{"formula": "tetragonal IrAgCu6", "sg": "#123", "xc": "r2SCAN meta-GGA", "basal-plane ρe-ph at 300 K [micro-ohm cm]": 7.410, "ρph(300 K) along c [micro-ohm cm]": 7.091, "e-ph coupling constant": 0.165, "electronic mean free path at T = 300 K [nm]": 16.81}
{"formula": "tetragonal RuNi3", "sg": "#139", "xc": "PET-OMat-S (machine-learned potential)", "isotropic shear modulus μ (Hill approximation) [GPa]": 94.42, "E_VRH [GPa]": 244.2, "C11 [GPa]": 265.8, "C12 [GPa]": 167.5, "C13 [GPa]": 155.0, "C33 [GPa]": 287.2}
{"formula": "orthorhombic W3Cr", "sg": "#65", "xc": "SevenNet-l3i5 (machine-learned potential)", "bulk modulus K [GPa]": 329}
{"formula": "tetragonal Ti4HfC4", "sg": "#87", "xc": "PET-OMat-S (machine-learned potential)", "heat of formation [eV atom⁻¹]": -0.86}
{"formula": "Ba6NaCd2In3", "sg": "Immm", "xc": "HISS+SOC", "theoretical band gap [eV]": 0.00}
{"formula": "hexagonal Sn2CGe", "sg": "#186", "case": "(10-10)-plane biaxial strain: -1.2%", "xc": "PET-OMat-S (machine-learned potential)", "remark": "without LO-TO splitting", "ω_max(Γ) [1/cm]": 494}
{"formula": "orthorhombic CdHgTe2", "sg": "#31", "xc": "GGA-PBEsol", "crystallographic density Dx [g/cc]": 6.483, "average nearest-neighbor distance ⟨dNN⟩ [Å]": 2.791, "lattice constant a [Å]": 4.612, "unit cell dimension b [Å]": 7.930, "c-axis lattice parameter [Å]": 7.959, "mean bond length at the Cd site for 4-fold coordination [Å]": 2.822}
{"formula": "cubic RuCuAl2", "sg": "#225", "xc": "GGA-PBEsol", "mean atomic volume [Å3/atom]": 13.0}
{"formula": "A15 V3Au", "xc": "r²SCAN+SOC", "heat of formation [eV atom⁻¹]": -0.11}
{"formula": "orthorhombic Hf2PdSi2", "sg": "#71", "case": "under 3 GPa pressure", "xc": "DFT-LDA", "mean atomic volume [Å3/atom]": 15.6}
{"formula": "rhombohedral PbHfO3", "sg": "#160", "case": "(0001)-plane biaxial strain: -1.5%", "xc": "N12-SX", "theoretical minimum vertical band gap [eV]": 4.324, "experiment": "unstrained PbHfO3 (perovskite, Pbam): band gap = 3.4 eV (optical measurement)"}
{"formula": "hexagonal RbVBr3", "sg": "#194", "xc": "PBEsol+SOC", "remark": "not the ground state", "net spin moment [μB per atom]": 0.60}
{"formula": "monoclinic TiNb2N3", "sg": "#8", "xc": "r2SCAN meta-GGA", "mean atomic volume [Å3/atom]": 10.5}
{"formula": "tetragonal Cu3AsTe4", "sg": "#121", "case": "+2% [100] uniaxial strain, lateral dimensions fixed", "xc": "GGA-PBEsol", "theoretical band gap [eV]": 0.00}
{"formula": "cubic CaLaCoGa", "sg": "#216", "xc": "DFT-LDA", "remark": "not the ground state", "net spin moment [μB per atom]": 0.00}
{"formula": "Ti2Ag", "sg": "I4/mmm", "xc": "PBEsol+DMFT", "max. long-lived d moment (PM state) [μB]": 0.110, "largest instantaneous d-shell magnetic moment [μB]": 1.679, "quasiparticle mass enhancement 1/Z": 1.179}
{"formula": "tetragonal InAl4N3As2", "sg": "#119", "xc": "HSE06 hybrid DFT", "remark": "without LO-TO splitting", "ω_max(Γ) [1/cm]": 635}
{"formula": "cubic LaSc3S4", "sg": "#221", "case": "(001)-plane biaxial strain: +0.75%", "xc": "HSE06 hybrid DFT", "mean atomic volume [Å3/atom]": 20.1}
{"formula": "tetragonal NiAgCu2", "sg": "#99", "xc": "EAM (force field)", "bulk modulus K [GPa]": 113}
{"formula": "rhombohedral BaAg2Al", "sg": "#166", "case": "cell parameters taken from BaCu2Al", "xc": "r2SCAN meta-GGA", "N(E) within ~0.2 eV of EF [states/eV per atom]": 0.463, "mean Fermi velocity ⟨vF⟩ [10⁵ m/s]": 6.721, "orientationally averaged unscreened plasma frequency [eV]": 5.667, "bare in-plane plasma frequency ωp,ab [eV]": 6.652, "bare c-axis plasma frequency ωp,c [eV]": 2.798, "direction-averaged ρλ [10⁻¹⁶ Ω m²]": 13.41}
{"formula": "cubic HfRuRhGa", "sg": "#216", "case": "(001)-plane biaxial strain: +4.5%", "xc": "HSE06 hybrid DFT", "remark": "without LO-TO splitting", "ω_max(Γ) [1/cm]": 226}
{"formula": "rhombohedral Sc2ZnGeO6", "sg": "#148", "xc": "LAK", "theoretical band gap [eV]": 4.63}
{"formula": "Cu3WAs2", "sg": "P-4m2", "xc": "DFT-LDA", "mean atomic volume [Å3/atom]": 14.1}
{"formula": "rhombohedral Al4GaPAs4", "sg": "#160", "xc": "r2SCAN meta-GGA", "C13 [GPa]": 37.68, "C33 [GPa]": 159.0, "C44 [GPa]": 41.27, "Hill-averaged Poisson ratio": 0.250, "hardness (Vickers, empirical estimate) [GPa]": 7.079, "vL (polycrystal) [km s⁻¹]": 6.104}